DFT results

1. AgCrSeTe (R3m, no. 160): LDA net magnetic moment μ 0.75 μ_B/atom
2. VTeO3F (P21/m): r²SCAN net magnetic moment μ 0.00 μ_B/atom
3. spinel zinc thiochromite (Fd$\bar{3}$m, no. 227), uniaxial [001] strain of -1.5%: LDA net magnetic moment μ 0.85 μ_B/atom [lab value: unstrained ZnCr2S4 (Fd-3m): saturation moment per atom = 0.8571 μB (single crystal, in a saturating field, 1.5 K, pulsed-field magnetisation)]
4. LaMnSi2 (Cmcm), -2% biaxial strain in the (100) plane: AM05 net magnetic moment μ 0.43 μ_B/atom [lab value: LaMnSi2 (Cmcm): net moment = 0.45 μB/atom (extrapolated to infinite field, at 4.2 K, by magnetic measurements, on a polycrystal)]
5. CrNbC2 (P4/mmm): revPBE net magnetic moment μ 0.55 μ_B/atom
6. antiperovskite Fe3RhN (Pm-3m), -0.5% biaxial strain in the (001) plane: LDA net magnetic moment μ 1.59 μ_B/atom [lab value: unstrained Fe3RhN (Pm-3m): saturation moment per atom = 1.66 μB (powder, saturation magnetisation)]
7. Pb$_{2}$Mn$_{3}$O$_{8}$ (R$\bar{3}$m, no. 166): r²SCAN net magnetic moment μ 0.69 μ_B/atom
8. Ag$_{2}$CoSb (Fm$\bar{3}$m, no. 225), at the lattice parameters of Ag$_{2}$CoAl: r2SCAN+rVV10 (remark: doubtful) net magnetic moment μ 0.40 μ_B/atom